First-principles data

Task: estimate the LDA result for CdCl2 (R-3m, rhombohedral).
Answer: theoretical smallest direct gap 3.343 eV
When it is measured, the band gap is 6.4 eV (single crystal, near-normal-incidence reflectance).

Q: What does HSE06 give for Sb2S3 (C2/m, monoclinic)?
A: The theoretical band gap is 0.57 eV.
In the lab, Sb2S3 (orthorhombic, Pnma) shows a band gap of 1.7 eV (300 K).